First-principles data

SevenNet-0 (machine-learned potential) gives Sc3Ga (No. 71) a Debye temperature derived from elastic moduli of 246.2 K. HSE06 predicts that In4Ga2P3As3 (No. 156) has a formation enthalpy of -0.36 eV per atom. r2SCAN predicts that Ga3Al2P4Sb (R3m) has a formation enthalpy of -0.50 eV per atom. v2-sregTM predicts that HfZrIr2Co2In2 (No. 115) (ε_biax = -0.8% in the (001) plane) has a DOS within ~0.2 eV of EF of 0.314 states/eV per atom, a spin polarisation near the Fermi level of 88.00 % and a largest local magnetic moment (spin contribution) of 1.171 Bohr magnetons. SevenNet-l3i5 (machine-learned potential) predicts that Pb2SnSi3C6 (No. 1) has a mean atomic volume of 14.6 Å³ per atom. HSE06 gives Cs2CdSe2 (No. 72) a formation enthalpy of -1.14 eV per atom. PBEsol gives GeO2 (No. 12) (uniaxially strained by +1% along [001], zero transverse strain) (remark: doubtful) a directionally averaged hole effective mass (harmonic mean) of 3.848 m₀. r2SCAN gives Sc3CoIn (No. 194) (-0.8% axial strain in the [1-100] direction) an average transverse strain of 0.238 %. r2SCAN gives Mn4WIn3 (No. 123) a DOS within ~0.2 eV of EF of 0.653 states/eV per atom, a spin polarisation near the Fermi level of -11.20 % and a largest local magnetic moment (spin contribution) of 3.527 Bohr magnetons. N12 predicts that CoSb2O6 (P-31m) has a frequency of the lowest Γ-point optical mode (negative values denote imaginary frequencies) of 116.1 cm^-1. vdW-DF-cx gives Mg2Y3In (No. 164) a DOS within ~0.2 eV of EF of 0.939 states/eV per atom. PBEsol gives RbErS2 (R-3m) (+1% uniaxial strain along [1-100]) a mean atomic volume of 26.3 Å³ per atom. In experiments on unstrained RbErS2 (R-3m), the volume is 26.67 Å³/atom (293 K, diffraction). PBEsol gives InGaAs2 (No. 156) a formation enthalpy of -0.22 eV per atom. PBEsol predicts that TaW6Co (P4/mmm) (remark: without LO-TO splitting) has a maximum zone-center phonon frequency (no LO-TO splitting) of 220 cm^-1. MS-PBEl gives FeRu4In5 (No. 123) (at a pressure of 7.5 GPa) a mean atomic volume of 15.8 Å³ per atom. MACE-MPA-0 (machine-learned potential) gives Cd3MnS2Se2 (R-3m) a frequency of the lowest Γ-point optical mode (negative values denote imaginary frequencies) of 44.21 cm^-1. HSE06 predicts that stannite-type Cu2ZnGeS4 has a calculated minimum direct band gap of 1.688 eV and a median optical transition energy E_med of 6.394 eV. As measured, it has a band gap of 2.25 eV (stannite, 300 K, direct). PBEsol predicts that SbOBr (No. 129) (ε_biax = +3% in the (001) plane) has a calculated minimum direct band gap of 1.688 eV. HSE06 gives UCu2Ge2 (I4/mmm) (remark: doubtful: it includes the strain energy of another functional's geometry) a formation enthalpy of -0.47 eV per atom. r2SCAN gives NiPd5 (No. 12) (remark: doubtful) a DOS within ~0.2 eV of EF of 1.260 states/eV per atom and a spin polarisation near the Fermi level of -73.44 %. r2SCAN+rVV10 gives BaCaCu4O6 (No. 11) (using the CaPbCu4O6 cell parameters) a calculated Eg of 0.00 eV. rSCAN gives Fe6GaGe (P4/mmm) (+3% biaxial strain in the (001) plane, other dimensions held) a magnetic moment of 1.92 μB per atom. HSE06 gives MgV2O5 (No. 63) (at a pressure of 9 GPa) a largest local magnetic moment (spin contribution) of 1.020 Bohr magnetons. LDA gives Ti3Co3Si2Ge (No. 174) a DOS within ~0.2 eV of EF of 0.781 states/eV per atom.